Compound  Space group  System  Method  Theoretical band-gap energy [eV]  observed
HfGe2  -  film, in (001) orientation,, about 9 Å thick, with Zr for the outermost Hf  PBE  0.00  -
GaAl2P3  P3m1  -  GW (G0W0 from PBE)  2.20  -
BaTeS2  P-421m  (100) surface, 10.8 Å film  r2SCAN  1.33  -
MgZn3Te4  I-42m  -  PBE0@PBE  3.04  MgZn3Te4 (alloy, F-43m): band gap 2.4 eV (UV-vis-NIR transmittance)
Sc2TiSiO7  Cm  (010) surface plane, 8.6 Å film  WC  3.83  -
GaAl5N3P3  P1  -  mBJ  1.09  -
zinc-blende AlP  F-43m  (110) surface, 9.7 Å film  HSE06  1.67  bulk AlP (zincblende, F-43m): band gap 2.52 eV (300 K, indirect)
HfGeO4  Cmmm  -  r2SCAN  2.07  -